{"formula": "AlIn2GaO6", "sg": "R3, rhombohedral", "xc": "WC", "computed minimum direct band gap [eV]": 2.318}
{"formula": "Mg2SSe", "sg": "P-4m2, tetragonal", "xc": "DFT-PBEsol", "computed minimum direct band gap [eV]": 2.706}
{"formula": "SrCdO2", "sg": "P4/mmm", "case": "on the lattice of CaCdO2", "xc": "HSEsol+SOC", "computed minimum direct band gap [eV]": 2.282}
{"formula": "MgSiP2", "sg": "Pna21, orthorhombic", "xc": "HSE06@PBE", "computed minimum direct band gap [eV]": 2.622, "experiment": "MgSiP2 (chalcopyrite, I-42d): band gap 2.03 eV (298 K, pseudodirect, E perpendicular to c, photoconductivity)"}
{"formula": "hexagonal GeSb4Te7", "sg": "P-3m1, trigonal", "case": "under biaxial strain of -2% in the (0001) plane", "xc": "DFT (LDA)", "computed minimum direct band gap [eV]": 0.180}
{"formula": "MgZn3Te4", "sg": "P3m1, trigonal", "case": "constrained to the CdZn3Te4 lattice", "xc": "DFT-PBE", "computed minimum direct band gap [eV]": 1.127, "experiment": "unstrained MgZn3Te4 (alloy, F-43m): band gap 2.4 eV (UV-vis-NIR transmittance)"}
{"formula": "ZnInGaTe4", "sg": "C2, monoclinic", "case": "under biaxial strain of +3% in the (001) plane", "xc": "HSE06@PBE", "computed minimum direct band gap [eV]": 1.325}
{"formula": "BiSbSeTe2", "sg": "P1, triclinic", "case": "+4.5% [100]/[001] shear strain", "xc": "PBE+D3", "computed minimum direct band gap [eV]": 0.268}
{"formula": "marcasite-type OsP2", "sg": "Pnnm", "case": "-2% uniaxial strain along [100]", "xc": "DFT-HSE06", "computed minimum direct band gap [eV]": 1.886}
{"formula": "Ta2O5", "sg": "Cmmm, orthorhombic", "case": "under biaxial strain of -0.5% in the (001) plane", "xc": "HSE06@PBE", "computed minimum direct band gap [eV]": 4.550, "experiment": "unstrained Ta2O5 (Amm2): band gap 4.0 eV (powder, diffuse reflectance)"}
{"formula": "SrCaAsI", "sg": "Pmm2, orthorhombic", "case": "under biaxial strain of -0.5% in the (001) plane", "xc": "optB88-vdW", "computed minimum direct band gap [eV]": 1.008}
{"formula": "Ga2AlP3", "sg": "P3m1, trigonal", "case": "+2.4% strain along [1-100], no Poisson relaxation", "xc": "GW (G0W0 from PBE)", "computed minimum direct band gap [eV]": 2.460}
{"formula": "Li2LuCl5", "sg": "I4/m, tetragonal", "case": "constrained to the Li2BiCl5 lattice", "xc": "DFT (LDA)", "computed minimum direct band gap [eV]": 4.762}
{"formula": "ZrSSe", "sg": "P21/m", "xc": "optB88-vdW", "computed minimum direct band gap [eV]": 0.784}
{"formula": "MgGaAlO4", "sg": "Imma", "case": "+3% biaxial strain in the (001) plane", "xc": "HSE06@PBE", "computed minimum direct band gap [eV]": 5.353}
{"formula": "Ba2CdB6O12", "sg": "R-3, rhombohedral", "xc": "rSCAN", "computed minimum direct band gap [eV]": 5.174}
{"formula": "Ge2As2Te5", "sg": "P-3m1", "xc": "HSE06@PBE", "computed minimum direct band gap [eV]": 0.576}
{"formula": "CsPb2Br5", "sg": "I4/mcm", "xc": "HSE06@PBE", "computed minimum direct band gap [eV]": 4.118}
{"formula": "InGaPAs", "sg": "I212121, orthorhombic", "case": "-1.5% uniaxial strain parallel to [010]", "xc": "DFT (LDA)", "computed minimum direct band gap [eV]": 0.233}
{"formula": "SnSiO4", "sg": "Cmmm, orthorhombic", "case": "under biaxial strain of -3% in the (001) plane", "xc": "GW (G0W0 from PBEsol)", "computed minimum direct band gap [eV]": 4.768}
{"formula": "TiSiO4", "sg": "P-6m2, hexagonal", "case": "+1% uniaxial strain parallel to [11-20]", "xc": "DFT (LDA)", "computed minimum direct band gap [eV]": 3.973}
{"formula": "CdZn7S8", "sg": "P3m1, trigonal", "xc": "HSE06@PBE", "computed minimum direct band gap [eV]": 2.571}
{"formula": "alpha-PbF2", "sg": "Pnma", "xc": "DFT-PBE", "computed minimum direct band gap [eV]": 4.562, "experiment": "PbF2 (CaF2 type, Fm-3m): band gap 5.0 eV (approximate)"}
{"formula": "GaAlN2", "sg": "P3m1, trigonal", "case": "+0.75% uniaxial strain parallel to [0001]", "xc": "HSE06@PBE", "computed minimum direct band gap [eV]": 3.761}
{"formula": "CdZn2HgSe2Te2", "sg": "Cmm2", "case": "+2.25% shear strain between [010] and [100]", "xc": "DFT-r2SCAN", "computed minimum direct band gap [eV]": 0.562}
{"formula": "MoTe2", "case": "freestanding sheet", "xc": "HSE06@PBE", "computed minimum direct band gap [eV]": 1.696}
{"formula": "rutile GeO2", "sg": "P42/mnm, tetragonal", "case": "starting from the rutile prototype", "xc": "HSE06@PBE", "computed minimum direct band gap [eV]": 3.420, "experiment": "band gap 4.68 eV (rutile)"}
{"formula": "Sc2InGaO6", "sg": "P-6m2, hexagonal", "case": "pressure: 1.5 GPa", "xc": "DFT-PBEsol", "computed minimum direct band gap [eV]": 2.685}
{"formula": "KBiTi2O6", "sg": "Fm-3m", "case": "at 6 GPa", "xc": "HSE06+D3(BJ)-ATM", "computed minimum direct band gap [eV]": 3.394, "experiment": "K0.5Bi0.5TiO3 (alloy, P4mm) at ambient pressure: optical gap 3.01 eV (ceramic, direct, UV-visible)"}
{"formula": "Cd4Zn2Se3Te3", "sg": "Cm, monoclinic", "xc": "HSE06@PBE", "computed minimum direct band gap [eV]": 1.171}
{"formula": "hexagonal MoSi2", "xc": "SCAN", "computed minimum direct band gap [eV]": 0.794}
{"formula": "K3Na3Cu6As4", "sg": "Cm, monoclinic", "xc": "DFT-HSE06", "computed minimum direct band gap [eV]": 1.524}